Simulation summary

1. tetragonal TiO2 (P4_2/mnm), cell parameters taken from ZrO2: LAK theoretical band gap 1.9 eV; vs measured: unstrained TiO2 (phase not stated): band gap = 3.0 eV (bulk)
2. tetragonal V2LaLiO7 (I-4m2): r2SCAN energy of formation -2.9 eV/atom
3. Pd2GeSi (Pmn21), +1.5% biaxial strain in the (001) plane, other dimensions held: r2SCAN theoretical band gap 0.0 eV
4. tetragonal NiAgLiF4 (P4_122): PBE+U volume 13 Å³/atom
5. tetragonal CdZn4S5 (I-4m2): PBEsol mean electron mass 0.16 m_e
6. trigonal Sn7Si (P3m1), (10-10) biaxial strain, ε = +0.75%: PBEsol energy relative to the unstrained cell 0.981 meV/atom, mean in-plane stress, positive in tension 0.650 GPa
7. cubic PbVCs2I6 (Fm-3m): PET-OMat-S (machine-learned potential) shear modulus (Hill average) 8.61 GPa, Young's modulus (Hill average) 22.30 GPa, elastic constant C11 38.09 GPa, elastic constant C12 8.10 GPa, elastic constant C44 5.84 GPa
8. CuPt-type Ga2AsSb, -3% uniaxial deformation along [0001]: MACE-MPA-0 (machine-learned potential) energy relative to the unstrained cell 7.094 meV/atom, uniaxial stress, positive in tension -2.837 GPa
9. monoclinic GeSiO4 (P2_1), -1.5% equibiaxial strain in (001), other strain components zero: rVV10 (remark: doubtful: it includes the strain energy of another functional's geometry) energy relative to the unstrained cell -1.421 meV/atom
10. rhombohedral MnTaB4 (R3m), +2% equibiaxial strain in (0001), other strain components zero: PBEsol density of states within about 0.2 eV of the Fermi level 0.403 states/eV per atom, spin polarisation near the Fermi level 16.45 %, largest spin moment on one atom 1.456 μB, energy relative to the unstrained cell 12.41 meV/atom, mean in-plane stress, positive in tension 11.98 GPa
11. trigonal Zn2HgMgS4 (P3m1): PET-OMat-S (machine-learned potential) bulk modulus 59 GPa
12. elpasolite Cs2LiLaCl6 (Fm-3m): GW (G₀W₀@PBE) (remark: doubtful: the result may have an error that comes from the set-up or the analysis) theoretical band gap 10.3 eV
13. tetragonal SnGe (I-4m2), +1% uniaxial deformation along [110]: r2SCAN density of states at the Fermi level 0.411 states/eV per atom, mean Fermi velocity 13.13 10⁵ m/s, energy relative to the unstrained cell 0.810 meV/atom, uniaxial stress, positive in tension 1.188 GPa
14. L10 PdFe (P4/mmm): PBEsol net moment 1.6 μB/atom; vs measured: Fe0.5Pd0.5 (alloy, Fm-3m): saturation moment per atom = 1.586 μB
15. SnTiS4, two-dimensional structure, uniaxial Δa/a_0 = +3% at fixed transverse dimensions, with a the shortest lattice vector: PBE ionization energy 6.5 eV
16. monoclinic TiHfGe2 (P2_1/m): SevenNet-l3i5 (machine-learned potential) volume 17 Å³/atom
17. rhombohedral Ni2PdPt (R3m): PBE lattice constant a 2.696 Å, lattice constant c 25.66 Å, density 12.91 g/cm³, mean distance to the nearest neighbour 2.541 Å
18. Mg4S2SeTe (P3m1): LDA volume 26 Å³/atom
19. tetragonal TaYO4 (P-4m2): PBEsol (remark: doubtful: it includes the strain energy of another functional's geometry) energy of formation -3.2 eV/atom; vs measured: TaYO4 (M' monoclinic, P2/c): formation enthalpy = -2067 kJ/mol (powder, 298 K, oxide melt solution calorimetry with literature oxide enthalpies)
20. Ag2TiWO6 (R3): LDA+U theoretical band gap 1.8 eV
21. hexagonal SiO2 (P6_322), (11-20) biaxial strain, ε = +0.75%: PBE+D3 (remark: doubtful) hole mass (harmonic mean over directions) 1.737 m_e
22. HfVSe4 (Pc): PBEsol net moment 0.2 μB/atom
23. rhombohedral RbGeI3 (R3m), (10-10) biaxial strain, ε = -3%: HSEsol theoretical band gap 0.2 eV
24. 8H-SiC, (10-10) biaxial strain, ε = +1.6%: PET-OMAD-S (machine-learned potential) volume 11 Å³/atom; vs measured: unstrained SiC (8-layer polytype, P63mc): volume = 10.34 Å³/atom (diffraction)